First-principles data

Task: estimate the DFT (PBEsol) result for FeSbO4 (space group I41md) (spins alternating (001) planes).
Answer: cell volume per atom 11.0 Å^3/atom

Q: What does WC give for CaK2I4 (space group C2/m) (remark: doubtful: it includes the strain energy of another functional's geometry)?
A: The E$_{form}$ is -1.71 eV/atom.

Task: estimate the DFT (PBEsol) result for tetragonal Gd$_2$Ni$_2$In (space group P4/mbm, tetragonal).
Answer: E$_{form}$ -0.51 eV/atom

Task: estimate the PBEsol+SOC result for tetragonal holmium monoselenide (space group I4/mmm, tetragonal).
Answer: net magnetic moment μ 0.00 Bohr magnetons per atom

Task: estimate the DFT (r2SCAN) result for trigonal Ba$_3$Mg$_2$Cu$_2$As$_4$ (space group P$\bar{3}$m1, trigonal).
Answer: electron band mass 0.66 m₀

Task: estimate the MACE-MPA-0 (machine-learned potential) result for orthorhombic ScIn$_3$AlN$_5$ (space group Imm2, orthorhombic).
Answer: cell volume per atom 14.5 Å^3/atom

Q: What does DFT (PBEsol) give for orthorhombic SrV$_2$O$_5$ (space group Pmmn, orthorhombic)?
A: The length of lattice vector a is 3.682 Å, the b-axis length is 11.17 Å, the lattice constant c is 5.064 Å, the ρ$_{calc}$ is 4.299 g/cm3 and the nearest-neighbor distance averaged over all atoms is 1.858 Å.

Task: estimate the DFT (PBEsol) result for orthorhombic lithium metatantalate (space group Pnma, orthorhombic) (under an applied pressure of 3 GPa).
Answer: cell volume per atom 9.6 Å^3/atom
In the lab, LiTaO3 (R3c) at ambient pressure shows a volume of 10.56 Å³/atom (diffraction).

Task: estimate the LAK result for Ta3CoNi2Si3 (space group P3m1) (remark: doubtful: it includes the strain energy of another functional's geometry).
Answer: E$_{form}$ -0.08 eV/atom

Q: What does DFT (r2SCAN) give for trigonal CsCaSbCl$_6$ (space group P312, trigonal)?
A: The E$_{form}$ is -1.87 eV/atom.

Task: estimate the DFT-LDA result for cubic elemental iron (space group Fm$\bar{3}$m, cubic) ([001]–[110] shear strain: +3.6%).
Answer: net magnetic moment μ 0.00 Bohr magnetons per atom
When unstrained Fe (Im-3m) is measured, the saturation moment per atom is 2.22 μB (ground state).

Task: estimate the GAM result for tetragonal InBiTa$_2$O$_8$ (space group I$\bar{4}$, tetragonal) (fixed InBiV$_2$O$_8$ cell).
Answer: electron band mass 0.89 m₀

Q: What does r²SCAN+D3(BJ) give for monoclinic SnPt$_2$Se$_6$ (space group C2/m, monoclinic) (uniaxially strained by +1% along [010])?
A: The hole effective mass m$_h$* harmonically averaged over directions is 0.464 m₀, the strain-induced change in total energy is 0.935 meV atom⁻¹ and the uniaxial stress (+ tensile, − compressive) is 1.285 GPa.

Task: estimate the GFN1-xTB (tight binding) result for NiAs-type aluminium arsenide (under biaxial strain of +2% in the (0001) plane, other dimensions fixed) (remark: doubtful: it relaxed to a cell whose proportions differ from the given one's by over 8%).
Answer: strain-induced change in total energy 7.327 meV atom⁻¹ and average in-plane stress (σ$_{xx}$ + σ$_{yy}$)/2 (tensile > 0) 3.383 GPa

Q: What does DFT (PBEsol) give for tetragonal Ta$_5$Co (space group P4/mmm, tetragonal) (remark: without LO-TO splitting)?
A: The top zone-centre optical mode is 203 cm-1.

Q: What does DD-r²SCANH give for tetragonal Ag$_3$CuS$_2$ (space group I4$_1$/a, tetragonal) ((001) biaxial strain, ε = -0.8%)?
A: The computed VBM–CBM gap is 1.88 eV.
Measurements on unstrained Ag3CuS2 (tetragonal, I41/amd) find a band gap of 1.05 eV (298 K, direct, approximate value).

Task: estimate the DFT-LDA result for tetragonal La$_2$MnPt$_3$As$_4$ (space group P$\bar{4}$m2, tetragonal) (ferromagnetic order).
Answer: net magnetic moment μ 0.36 Bohr magnetons per atom

Task: estimate the optPBE-vdW result for cubic BaCrF$_6$ (space group Fm$\bar{3}$m, cubic) (up-up-down spin configuration).
Answer: electronic DOS in a window of about ±0.4 eV centered on the Fermi energy 0.524 states/eV per atom, spin polarization near the Fermi level 33.21 % and maximum spin magnetic moment on a single atom 1.908 μ_B

Task: estimate the PET-OMat-S (machine-learned potential) result for tetragonal Sc$_2$OsNi (space group P4/mmm, tetragonal).
Answer: C44 47.93 GPa, VRH Poisson's ratio 0.306, longitudinal acoustic velocity (polycrystalline average) 4.811 km/s, S-wave velocity of the polycrystalline material 2.544 km/s and Θ$_D$ (elastic) 333.5 K

Task: estimate the DFT (PBEsol) result for cubic tungstia (space group Pm$\bar{3}$m, cubic) ([110]–[001] shear strain: +1.5%).
Answer: computed VBM–CBM gap 0.53 eV
Measurements on unstrained WO3 (phase not stated) find a band gap of 2.8 eV (indirect, approximate).

Q: What does EAM (force field) give for tetragonal Ni$_7$Al (space group I4/mmm, tetragonal)?
A: The G$_{Hill}$ is 64.66 GPa, the E$_{VRH}$ is 169.3 GPa, the C11 is 203.4 GPa, the C12 is 123.6 GPa, the C13 is 123.1 GPa and the C33 is 188.2 GPa.

Q: What does r²SCAN+SOC give for trigonal Mn$_2$SeTe (space group P3m1, trigonal) (remark: not the ground state)?
A: The net magnetic moment μ is 2.50 Bohr magnetons per atom.

Q: What does DFT (PBEsol) give for orthorhombic TaCd (space group Cmme, orthorhombic) (remark: without LO-TO splitting)?
A: The top zone-centre optical mode is 181 cm-1.

Task: estimate the DFT (PBE) result for hexagonal Ho$_2$V$_3$Au (space group P6$_3$/mmc, hexagonal).
Answer: E$_{form}$ -0.06 eV/atom

Task: estimate the GW (G0W0 from PBEsol) result for tetragonal HfSnS$_4$ (space group P$\bar{4}$m2, tetragonal).
Answer: computed smallest valence-to-conduction band gap at the same k-point 2.022 eV

Task: estimate the DFT (PBEsol) result for tetragonal Zr$_3$Cr$_2$C$_2$N$_3$ (space group I4mm, tetragonal).
Answer: electronic DOS in a window of about ±0.2 eV centered on the Fermi energy 0.357 states/eV per atom, spin polarization near the Fermi level 32.47 % and maximum spin magnetic moment on a single atom 2.740 μ_B

Q: What does DFT (r2SCAN) give for tetragonal Cs$_2$RhF$_5$ (space group P4/mmm, tetragonal)?
A: The cell volume per atom is 21.8 Å^3/atom.

Q: What does DFT (r2SCAN) give for tetragonal Y$_3$Fe$_2$B$_2$N$_3$ (space group I4/mmm, tetragonal) (collinear AFM, moments changing sign from one (101) plane to the next)?
A: The net magnetic moment μ is 0.00 Bohr magnetons per atom.

Q: What does GAM give for PbSrCrSnO6 (space group F-43m)?
A: The spin polarization near the Fermi level is 100 % and the maximum spin magnetic moment on a single atom is 2.286 μ_B.

Q: What does optB86b-vdW give for CO2 (space group P42/mnm)?
A: The G$_{Hill}$ is 3.98 GPa, the E$_{VRH}$ is 10.47 GPa, the C11 is 10.10 GPa, the C12 is 8.90 GPa and the C13 is 8.20 GPa.
In the lab, CO2 (solid, Pa-3) shows a Young's modulus of 13.12 GPa (80 K).

Task: estimate the RPA@r²SCAN result for tetragonal MgTaRu$_2$ (space group P4/mmm, tetragonal) (remark: doubtful: it includes the strain energy of another functional's geometry).
Answer: E$_{form}$ -0.34 eV/atom

Task: estimate the DFT-LDA result for trigonal TeAsBr (space group P3m1, trigonal).
Answer: hole effective mass m$_h$* harmonically averaged over directions 0.703 m₀